Ti3GeN4O2 [P1, No. 1] by DFT-r2SCAN → average electronic part of the relative permittivity 5.078, n_∞ (orientational average) 2.253
Sn7Ge4Si [P3m1, No. 156], +0.8% (0001) biaxial strain by PBEsol+D3(BJ) → density of states within about 0.4 eV of the Fermi energy 0.129 states/eV per atom
NbHfLaO6 [P-31c, No. 163], -0.5% (0001) biaxial strain by DFT-PBEsol (remark: without LO-TO splitting) → highest-frequency Γ mode without LO–TO splitting 712 1/cm
Al4PtSi [P4/mmm, No. 123] by DFT-PBEsol (remark: without LO-TO splitting) → highest-frequency Γ mode without LO–TO splitting 358 1/cm
Sn4Ag4CaBa [Cmmm, No. 65] by vdW-DF2 → formation enthalpy -0.3 eV atom⁻¹
BiGaO2S [P4mm] by BEEF-vdW → hole effective mass (harmonic mean over directions) 0.842 mₑ, G_VRH 38.47 GPa, Hill Young's modulus E_H 101.0 GPa, single-crystal elastic constant C11 151.6 GPa, single-crystal elastic constant C12 101.7 GPa
AgGaGeSe4 [I-4], +2.4% uniaxial strain along [100] by WC → elastic strain energy 1.319 meV atom⁻¹, σ_uniaxial (tensile > 0) 0.788 GPa
GaAl7Sr2S14 [P1, No. 1] by SevenNet-l3i5 (machine-learned potential) → ω_max(Γ) of the simulation cell 486.7 1/cm, energy of mixing ΔE_mix (reference states: SrGa4S7 and SrAl4S7, both in space group C2/c) -0.414 meV atom⁻¹
MgPd2Ga [P4/mmm] by TM (remark: doubtful: it relaxed to a cell whose proportions differ from the given one's by over 8%) → formation enthalpy -0.7 eV atom⁻¹
Zr4CN2O [P2/m], on the lattice of Ti4CN2O by DFT-PBEsol → density of states within about 0.2 eV of the Fermi energy 0.260 states/eV per atom
orthorhombic SiSe2 by PBE0 → theoretical band-gap energy 3.3 eV; vs observed: SiSe2 (phase not stated): band gap 2.4 eV
B1 YN by QSGW → theoretical band-gap energy 1.4 eV; vs observed: band gap 1.5 eV
Ga4Cu2Sc [R-3m, No. 166] by HSE12s → theoretical band-gap energy 0.0 eV
Li3N [Pm-3m, No. 221], uniaxially strained by -1% along [001] by WC → volume 15 Å3/atom; vs observed: unstrained Li3N (P6/mmm): volume 11.36 Å³/atom (diffraction)
AlInSe2 [Cc, No. 9] by DFT-r2SCAN → theoretical band-gap energy 1.5 eV
Pd2Zr2Ca [I4/mmm, No. 139] by DFT-HSE06 → density of states within about 0.2 eV of the Fermi energy 0.388 states/eV per atom, G_VRH 30.60 GPa, Hill Young's modulus E_H 82.31 GPa, single-crystal elastic constant C11 147.8 GPa, single-crystal elastic constant C12 61.39 GPa, single-crystal elastic constant C13 72.39 GPa
LaRbSSe [R3m, No. 160] by DFT-HSE06 → volume 32 Å3/atom
MoPt3Se2Te6 [P3m1, No. 156] by r2SCAN+rVV10+SOC → volume 25 Å3/atom
KZn4P2As [P4/mmm], on the lattice of RbZn4P2As by r2SCAN+rVV10 → theoretical band-gap energy 0.6 eV
Zr2PN [P4/mmm] by DFT-PBEsol → K_0 182 GPa
Ta2SbAsO10 [P-4, No. 81] by DFT-r2SCAN → ω_max(Γ) of the simulation cell 948.9 1/cm, energy of mixing ΔE_mix (reference states: TaAsO5 and TaSbO5, both in space group P4/n) 19.87 meV atom⁻¹
Sr3P2 [C2/m, No. 12] by DFT-PBEsol → Debye temperature from elastic constants 238.0 K
Mg3HgS4 [Cmmm], +5.4% shear strain between [100] and [010] by AM05 → elastic strain energy 6.889 meV atom⁻¹, shear stress 2.203 GPa
bcc In by DFT-r2SCAN → density of states within about 0.2 eV of the Fermi energy 0.444 states/eV per atom, Fermi velocity averaged over the Fermi surface 15.91 10⁵ m/s, direction-averaged Drude plasma frequency 10.79 eV, bulk resistivity × MFP, directional mean 6.900 10⁻¹⁶ Ω m²; vs observed: In (I4/mmm): plasma energy 10.9 eV (unrestricted Drude plus two-Lorentz fit)